{"formula": "wurtzite AlAs", "case": "at the lattice parameters of GaAs", "xc": "PBEsol", "remark": "without LO-TO splitting", "highest phonon wavenumber at q = 0 (without LO–TO splitting) [1/cm]": 356, "experiment": "unstrained AlAs (zinc blende, F-43m): highest zone-centre phonon 363 cm⁻¹ (Raman)"}
{"formula": "ordered ZnS0.5Se0.5", "sg": "R3m, No. 160", "xc": "PET-OMAD-S (machine-learned potential)", "polycrystalline shear modulus in the Voigt-Reuss-Hill approximation [GPa]": 30.59, "E_Hill [GPa]": 79.95, "second-order elastic constant C11 [GPa]": 118.1, "second-order elastic constant C12 [GPa]": 47.71, "second-order elastic constant C13 [GPa]": 40.71, "second-order elastic constant C33 [GPa]": 125.9}
{"formula": "CaCuP", "sg": "P6_3/mmc, No. 194", "xc": "PET-OMAD-S (machine-learned potential)", "lowest q = 0 optical phonon frequency ν_opt (minus sign if imaginary) [1/cm]": 100.6}
{"formula": "cubic PbZrO3", "case": "relaxed from Pmmm", "xc": "SevenNet-l3i5 (machine-learned potential)", "relative energy vs. the Pm-3m polymorph [meV atom⁻¹]": 0.00}
{"formula": "AsSb3STe5", "sg": "R3m", "xc": "MACE-MPA-0+D3(BJ) (machine-learned potential)", "volume per atom [Å³ per atom]": 28.7}
{"formula": "Sc2CoSiN4", "sg": "P-6m2", "xc": "PBE", "DOS within ~0.2 eV of EF [states/eV per atom]": 0.799, "spin polarization P close to the Fermi level [%]": -14.67, "maximum atom-resolved spin moment [Bohr magnetons]": 1.035}
{"formula": "HfZrCrN3", "sg": "Imm2, No. 44", "case": "at p = 8 GPa", "xc": "PBEsol", "remark": "doubtful", "DOS within ~0.2 eV of EF [states/eV per atom]": 0.409}
{"formula": "rutile-type WO2", "xc": "PBEsol", "DOS within ~0.2 eV of EF [states/eV per atom]": 0.294, "polycrystalline shear modulus in the Voigt-Reuss-Hill approximation [GPa]": 157.9, "E_Hill [GPa]": 405.5, "second-order elastic constant C11 [GPa]": 456.0, "second-order elastic constant C12 [GPa]": 345.5, "second-order elastic constant C13 [GPa]": 169.8}